crystal; symmetry; case; theory; cell volume per atom [Å³ per atom]; measured
K2SnS3; C2/m; -; DFT-r2SCAN; 30.8; -
HfMn2Rh3; P-3m1; -; DFT-r2SCAN; 15.1; -
NaOCN; Fdd2; -; DFT-PBE; 17.4; -
La8Mn3Fe4O24; R-3; -; r²SCAN+U; 12.2; -
orthorhombic GdInO3; -; -; DFT-r2SCAN; 13.2; GdInO3 (P63cm): volume = 14.27 Å³/atom (273 K, diffraction)
rock-salt LiBr; Fm-3m; -; DFT-r2SCAN; 20.6; volume = 20.81 Å³/atom (diffraction)
Ba5Mn2O9; Imm2; -; r²SCAN+U; 16.1; -
CsRb; Fm-3m; -; DFT-PBE; 113.9; -
La2Hf2Ta2N5; R-3m; -; DFT-r2SCAN; 14.2; -
Tl7O2F3; R3m; -; HSE06+D3; 22.6; -
Fr2MnF5; C2; -; r²SCAN+U+rVV10; 19.4; -
Si2BON3; R-3c; -; DFT-r2SCAN; 12.0; -
LiFeP; P4/nmm; spin polarisation off; DFT-r2SCAN; 13.1; -
Rb7Mn2F11; Cmmm; -; r²SCAN+U; 19.9; -
Ni2GaSi3; R3m; -; DFT-r2SCAN; 13.3; -
SmIr; Pm-3m; -; DFT-r2SCAN; 21.2; -
perovskite TlCrO3; -; -; DFT-r2SCAN; 11.1; -
Cs2Nb3Re3Se6; P-6; -; r²SCAN+rVV10; 25.7; -
Ta5Pt6Sn6; Cm; -; DFT-PBE; 21.7; -
Ba2NbMoO6; P42/mmc; -; r²SCAN+U; 13.9; -
CuGaS2; P-42c; -; DFT-r2SCAN; 18.6; CuGaS2 (I-42d): volume = 18.75 Å³/atom (diffraction)
KCuThSe3; Cmcm; -; DFT-PBE; 28.6; -
Y2RuRhGa2; Pmn21; -; DFT-PBE; 19.3; -
Cs2Li2FeO4; C2/m; -; DFT-r2SCAN; 16.1; -